First-principles data

Compound & Space group & Case & measured & Method & Mean atomic volume [Å3/atom] \\
\hline
RbCu$_{16}$Hg$_7$Ge$_7$PS$_{32}$ & P$\bar{4}$2m & - & - & r²SCANh & 20 \\
Mg(OH)$_2$ & Fd$\bar{3}$m & - & Mg(OH)2 (P-3m1): volume 8.15 Å³/atom (diffraction) & DFT (r2SCAN) & 9 \\
Co$_5$Pt$_4$Ge & P4/m & - & - & DFT (r2SCAN) & 13 \\
NaPb8Sn18HTe27 & Cm & no spin & - & DFT (r2SCAN) & 33 \\
Zr$_{19}$Te$_{20}$ & R3m & - & - & DFT (r2SCAN) & 25 \\
Cu4ScO5 & I4/m & - & - & r²SCAN+rVV10 & 10 \\
Cu$_{16}$Ga$_7$SnB$_8$PS$_{31}$ & P1 & - & - & r²SCANh & 16 \\
GaN & P42/mnm & - & GaN (P63mc): volume 11.52 Å³/atom (diffraction) & DFT (r2SCAN) & 12 \\
K$_6$Ir$_2$O$_9$ & Pmmn & - & - & r²SCANh & 18 \\
K6In2NHS5 & P1 & no spin & - & r²SCAN+rVV10 & 27 \\
Ti$_2$Co$_3$Ni$_3$ & P6$_3$/mmc & - & - & DFT (r2SCAN) & 11 \\
Ga8SbBr8Cl7 & P1 & - & - & rev-vdW-DF2 & 30 \\